Computed values

## trigonal VSnS4 (P3m1)
PBE+D3(BJ) results
mean atomic volume: 19.9 Å³ per atom

## tetragonal Ba2WCrO6 (I4/mmm)
PBE+U results
magnetization M: 0.00 μB/atom

## rhombohedral NiAg (R-3m)
MACE-MPA-0 (machine-learned potential) results
remark: without LO-TO splitting
highest optical phonon frequency at Γ: 211 cm^-1

## MgI2 (R-3m), -2.4% biaxial strain in the (0001) plane
PBE+D3(BJ) results
remark: without LO-TO splitting
highest optical phonon frequency at Γ: 283 cm^-1

## trigonal Ti2CuAl (P3m1)
r²SCAN results
N(E) within ~0.2 eV of EF: 0.540 states/eV per atom
average vF: 2.833 10⁵ m/s

## tetragonal Al2AsBi (P-4m2)
r²SCAN results
harmonic mean of the directional hole effective masses: 0.129 m_e
arithmetic mean of the Voigt and Reuss shear moduli: 33.93 GPa
E_VRH: 85.14 GPa
stiffness matrix element C11: 110.8 GPa
stiffness matrix element C12: 20.99 GPa

## monoclinic PtPd2Ni3Si3 (Pm)
GGA-PBEsol results
remark: doubtful: it includes the strain energy of another functional's geometry
ΔEf: -0.62 eV atom⁻¹

## tetragonal ZnCuO2 (P4mm)
rev-vdW-DF2 results
ΔEf: -0.86 eV atom⁻¹

## MnSiS3, two-dimensional structure, at the lattice parameters of ZnSiS3
GGA-PBE results
magnetization M: 0.55 μB/atom

## cubic TaNiSi (F-43m)
revPBE results
lowest zone-centre optic mode frequency (negative when imaginary): 227.6 cm^-1

## orthorhombic InGaPSb (Pmm2)
GGA-PBEsol results
Debye temperature from elastic constants: 265.9 K

## trigonal ordered Hg0.25Zn0.75O (P3m1)
MACE-MPA-0 (machine-learned potential) results
remark: without LO-TO splitting
highest optical phonon frequency at Γ: 544 cm^-1

## monoclinic Sn2Ge3SSe4 (Cm)
DFT-LDA results
remark: doubtful: it includes the strain energy of another functional's geometry
ΔEf: -0.34 eV atom⁻¹

## LuCrO3 (Pnma)
PBE+U results
lattice parameter along the a axis: 5.542 Å
lattice parameter b: 7.574 Å
c lattice constant: 5.213 Å
expt.: a = 5.502, b = 7.481, c = 5.179 Å (orthorhombic perovskite (GdFeO3 type), 295 K, Pnma setting, neutron powder diffraction, on the paper's own axes)

## orthorhombic Pb2BiTaO6 (Amm2), +1% (001) biaxial strain
r²SCAN results
calculated lowest direct bandgap: 2.120 eV

## trigonal GeSi11 (P3m1)
r²SCAN results
lattice parameter along the a axis: 3.841 Å
c lattice constant: 19.07 Å
ρ: 2.601 g cm⁻³
mean distance to the closest neighbouring atom: 2.358 Å

## cubic YZn (Pm-3m), at the lattice parameters of YCu
WC results
N(E) within ~0.2 eV of EF: 1.166 states/eV per atom
average vF: 2.725 10⁵ m/s

## rhombohedral manganese selenophosphate (MnPSe3) (R-3), 8 GPa
rSCAN results
calculated electronic band gap: 0.69 eV
expt.: MnPSe3 (R-3) at ambient pressure: band gap 2.29 eV (295 K, optical transmission)

## OsFeNi6 (C2/m), -3% biaxial strain in the (001) plane
GGA-PBE results
lattice parameter along the a axis: 7.808 Å
lattice parameter b: 3.447 Å
c lattice constant: 7.306 Å
ρ: 11.23 g cm⁻³
mean distance to the closest neighbouring atom: 2.458 Å
minimum first-shell distance around Os: 2.473 Å

## trigonal Hg2AsI (P3m1)
PET-OMat-S (machine-learned potential) results
remark: without LO-TO splitting
highest optical phonon frequency at Γ: 105 cm^-1

## orthorhombic Fe4O3F5 (Cmcm)
GGA-PBEsol results
remark: not the ground state
magnetization M: 1.32 μB/atom

## tetragonal Ga4NPAs2 (I-4), +2% (001) biaxial strain
BLYP results
calculated electronic band gap: 0.00 eV

## In2GeSiO7 (Cm)
GGA-PBE results
remark: doubtful
harmonic mean of the directional hole effective masses: 1.688 m_e

## SrSn2As2 (R-3m), -0.8% biaxial strain in the (0001) plane
revPBE+D3(BJ) results
remark: without LO-TO splitting
highest optical phonon frequency at Γ: 200 cm^-1